Within GGA-PBEsol, a selenium-for-phosphorus substitution in In2PAs (Cm) (-1.5% (10-10) biaxial strain ({211} of the parent cubic lattice), 11.1% Se-doped) is found to have a unit-cell edge length a of 7.506 Å, a b-axis lattice constant of 4.167 Å, a lattice constant c of 7.279 Å, an avg. dopant–NN distance (4 neighbors) of 2.723 Å and a relative change in mean atomic volume of 1.339 %.
A zinc-for-silver substitution in L12 Pt3Ag (Pm-3m) (1 in every 8 substituted) was studied in GGA-PBE, where its unit-cell edge length a equals 3.988 Å, its avg. dopant–NN distance (12 neighbors) equals 2.785 Å and its relative change in mean atomic volume equals -0.611 %.
A selenium-for-antimony substitution in CaLiSb (P4/nmm) (1 in every 8, with +1% equibiaxial strain parallel to (001) in the ordered crystal's frame) was studied in GGA-PBEsol, where its unit-cell edge length a equals 4.525 Å, its lattice constant c equals 7.122 Å, its avg. dopant–NN distance (9 neighbors) equals 3.047 Å and its relative change in mean atomic volume equals -1.117 %.
Al2CuAg2 (Immm) was studied in GGA-PBE, where its unit-cell edge length a equals 2.982 Å, its b-axis lattice constant equals 3.922 Å, its lattice constant c equals 13.59 Å, its crystallographic density Dx equals 6.962 g/cm^3, its mean NN distance equals 2.674 Å and its closest atom–atom distance equals 2.623 Å.
Within GGA-PBE, PtHfSi2 (Pmn21) is found to have a unit-cell edge length a of 4.107 Å, a b-axis lattice constant of 5.774 Å, a lattice constant c of 5.297 Å, a crystallographic density Dx of 11.36 g/cm^3, a mean NN distance of 2.596 Å and a closest atom–atom distance of 2.539 Å.
Within r²SCAN, As substituting for Te in a sheet of Hf3S2Se2Te2 (1 in 6) is found to have a unit-cell edge length a of 3.734 Å, a b-axis lattice constant of 19.65 Å, a geometric thickness (center to center of the outermost atoms) of 3.836 Å, an avg. dopant–NN distance (3 neighbors) of 2.617 Å and an areal strain based on area per atom of -1.490 %.
In experiments on SnO2 (P42/mnm), a = 4.72, c = 3.16 Å (rutile type) and the density is 6950 kg/m³ (tetragonal, 293 K). tetragonal rutile SnO2 was studied in GGA-PBEsol, where its unit-cell edge length a equals 4.775 Å, its lattice constant c equals 3.221 Å, its crystallographic density Dx equals 6.815 g/cm^3, its mean NN distance equals 2.069 Å and its closest atom–atom distance equals 2.069 Å.
Within GGA-PBE, Hf substituting for Zr in cubic BaZrO3 (Pm-3m) (1 in 7) is found to have a unit-cell edge length a of 4.228 Å, an avg. dopant–NN distance (6 neighbors) of 2.105 Å and a relative change in mean atomic volume of -0.223 %.
Si substituting for P (next to 3 Ga and 1 In) in In2Ga2P3As (R3m) (1 in 12) was studied in r²SCAN, where its unit-cell edge length a equals 4.037 Å, its lattice constant c equals 40.19 Å, its avg. dopant–NN distance (4 neighbors) equals 2.444 Å and its relative change in mean atomic volume equals 0.274 %.
AgNa3O (R-3m) was studied in GGA-PBEsol, where its unit-cell edge length a equals 6.503 Å and its lattice constant c equals 7.960 Å.
Within GGA-PBEsol, AlInPSb (R3m) is found to have a unit-cell edge length a of 4.211 Å and a lattice constant c of 21.07 Å.
A titanium-for-tin substitution in PtSnHfSe6 (P3m1) (1 in every 4 substituted) was studied in PBE+D3(BJ), where its unit-cell edge length a equals 3.759 Å, its lattice constant c equals 16.85 Å, its avg. dopant–NN distance (6 neighbors) equals 2.581 Å and its relative change in mean atomic volume equals -1.514 %.
MoWSeTe3 (P21/m) was studied in r2SCAN+rVV10, where its unit-cell edge length a equals 6.031 Å, its b-axis lattice constant equals 3.487 Å, its lattice constant c equals 14.07 Å, its crystallographic density Dx equals 8.322 g/cm^3, its mean NN distance equals 2.630 Å and its lattice angle β of the conventional cell equals 90.78 degrees.
Within r²SCAN, GaIn7As8 (Pmm2) is found to have a unit-cell edge length a of 4.282 Å, a b-axis lattice constant of 8.568 Å and a lattice constant c of 12.10 Å.
A hafnium-for-titanium substitution in Ti2CN (P-3m1) (25% Hf substitution) was studied in GGA-PBE, where its unit-cell edge length a equals 3.056 Å, its lattice constant c equals 5.208 Å, its avg. dopant–NN distance (6 neighbors) equals 2.253 Å and its relative change in mean atomic volume equals 5.840 %.
As measured, MgSiAs2 (I-42d) has a = 5.908, c = 10.6 Å. Within GGA-PBEsol, chalcopyrite MgSiAs2 is found to have a unit-cell edge length a of 5.935 Å, a lattice constant c of 10.62 Å, a crystallographic density Dx of 3.591 g/cm^3, a mean NN distance of 2.425 Å and a closest atom–atom distance of 2.361 Å.